{"compound": "monoclinic Al1 Ge1 Si2 Ti2", "space_group": "C2", "method": "SCAN", "theoretical band gap [eV]": 0.00}
{"compound": "NaCl-type strontium monotelluride", "method": "PBE", "theoretical band gap [eV]": 1.80, "experiment": "smallest direct gap = 3.6 eV (optical spectroscopy)"}
{"compound": "tetragonal ordered LiZn0.5Cd0.5P", "space_group": "P-4m2", "method": "LDA", "theoretical band gap [eV]": 1.09}
{"compound": "cubic ordered AlSb0.25As0.75", "space_group": "P-43m", "method": "HSEsol", "theoretical band gap [eV]": 1.34}
{"compound": "tetragonal Bi1 Ca1 F1 S2", "space_group": "P4/nmm", "system": "freestanding sheet, 1 ML", "method": "HSE03", "theoretical band gap [eV]": 1.07}
{"compound": "portlandite CaH2O2", "system": "freestanding sheet, 1 ML", "method": "PBE0@PBE", "theoretical band gap [eV]": 6.08}
{"compound": "monoclinic digallium tritelluride (Ga2Te3)", "space_group": "Cc", "system": "(010)-oriented surface, slab thickness = 12.9 Å", "method": "HSE06@PBE", "theoretical band gap [eV]": 1.18, "experiment": "bulk Ga2Te3 (defect zincblende, F-43m): band gap = 1.35 eV"}
{"compound": "orthorhombic ordered Ba2MgInSi0.5Ge1.5", "space_group": "Fmm2", "method": "revPBE+D3(BJ)", "theoretical band gap [eV]": 0.00}
{"compound": "AlSb", "space_group": "F-43m", "system": "(110) surface, 11.0 Å film", "method": "HSE06@PBE", "theoretical band gap [eV]": 1.14, "experiment": "bulk AlSb (F-43m): band gap = 1.65 eV (300 K)"}
{"compound": "Hf2SnS6", "space_group": "C2/m", "method": "HSE06@PBE", "theoretical band gap [eV]": 1.48}
{"compound": "thortveitite-type indium pyrosilicate", "method": "HSEsol", "theoretical band gap [eV]": 4.86}
{"compound": "rhombohedral InGaO3 (indium gallium oxide)", "space_group": "R-3", "system": "(0001)-oriented surface, slab thickness = 19.1 Å", "method": "HSE06@PBE", "theoretical band gap [eV]": 3.07, "experiment": "bulk InGaO3 (β-Ga2O3 type, C2/m): band gap = 3.3 eV (approximate)"}
{"compound": "α-cristobalite-like carbon dioxide(101)", "system": "slab thickness = 9.9 Å", "method": "LDA", "theoretical band gap [eV]": 4.62}
{"compound": "orthorhombic iron diselenide", "method": "PW91", "theoretical band gap [eV]": 0.44, "experiment": "band gap = 0.9 eV"}
{"compound": "orthorhombic intermetallic NbPt2(010)", "space_group": "Immm", "system": "slab thickness = 7.9 Å", "method": "PBEsol", "theoretical band gap [eV]": 0.00}
{"compound": "trigonal ordered AlP0.5Sb0.5(11-20)", "space_group": "P3m1", "system": "slab thickness = 6.1 Å", "method": "LDA", "theoretical band gap [eV]": 0.54}
{"compound": "ZrOS", "space_group": "P213", "system": "(001) surface, 11.4 Å film", "method": "RPBE", "theoretical band gap [eV]": 1.90}
{"compound": "monoclinic Hf1 S2 Ta1 Te2", "space_group": "P2/m", "system": "freestanding sheet, 1 ML", "method": "r2SCAN+rVV10", "theoretical band gap [eV]": 0.00}
{"compound": "Ta2C", "space_group": "R-3m", "method": "r2SCAN+SOC", "theoretical band gap [eV]": 0.00, "experiment": "Ta2C (hexagonal): band gap = 0 eV (metallic, no gap)"}
{"compound": "KO4Cl", "system": "(001) film, about 7 Å thick, with Se for the outermost O", "method": "RPBE", "theoretical band gap [eV]": 1.13}
{"compound": "orthorhombic Ga3 P1 Sb2(010)", "space_group": "Imm2", "system": "slab thickness = 18.7 Å", "method": "PBE", "theoretical band gap [eV]": 0.34}
{"compound": "orthorhombic Cd3 S1 Se1 Te1(010)", "space_group": "Imm2", "system": "slab thickness = 8.9 Å", "method": "PW91", "theoretical band gap [eV]": 1.17}
{"compound": "tungsten silicide (WSi2)", "system": "film with its surfaces parallel to the (0001) planes, thickness t ≈ 9 Å", "method": "PBE", "theoretical band gap [eV]": 0.00}
{"compound": "hexagonal Co6MoSi6 (cobalt molybdenum silicide)", "space_group": "P6/mmm", "method": "r2SCAN", "theoretical band gap [eV]": 0.00}
{"compound": "Cr", "space_group": "Im-3m", "system": "(001) surface, 9.8 Å film", "method": "r2SCAN", "remark": "doubtful", "theoretical band gap [eV]": 0.00, "experiment": "bulk Cr (Im-3m): band gap = 0 eV (a metal, no gap)"}
{"compound": "tetragonal strontium gallium tantalate (Sr2GaTaO6)", "space_group": "I4/m", "method": "LDA (VWN)", "theoretical band gap [eV]": 4.08}
{"compound": "intermetallic TiCo3", "system": "film with its surfaces parallel to the (111) planes, thickness ~8 Å, Al replacing the outermost Co atoms", "method": "r2SCAN", "theoretical band gap [eV]": 0.00}
{"compound": "hexagonal germanium oxide", "method": "PBE+D3(BJ)", "theoretical band gap [eV]": 3.12, "experiment": "band gap = 6.6 eV (hexagonal, quartz type)"}
{"compound": "cobalt metal (Co)", "system": "film with its surfaces parallel to the (001) planes, thickness ~12 Å, Ni replacing the outermost Co atoms", "method": "PBE", "theoretical band gap [eV]": 0.00}
{"compound": "rhombohedral ordered Cd0.5Hg0.5S0.5Se0.5(11-20)", "space_group": "R3m", "system": "slab thickness = 6.4 Å", "method": "HSE03", "theoretical band gap [eV]": 1.78}
{"compound": "rhombohedral C1 N1 Ti2(11-20)", "space_group": "R-3m", "system": "slab thickness = 6.1 Å", "method": "WC", "theoretical band gap [eV]": 0.00}
{"compound": "monoclinic ordered RuGe0.5Si0.5", "space_group": "P21", "method": "PBE", "remark": "doubtful: the gap is so narrow that the bands may be crossed or inverted", "theoretical band gap [eV]": 0.13, "experiment": "RuGe0.5Si0.5 (alloy, P213): band gap = 0.2 eV (electrical transport)"}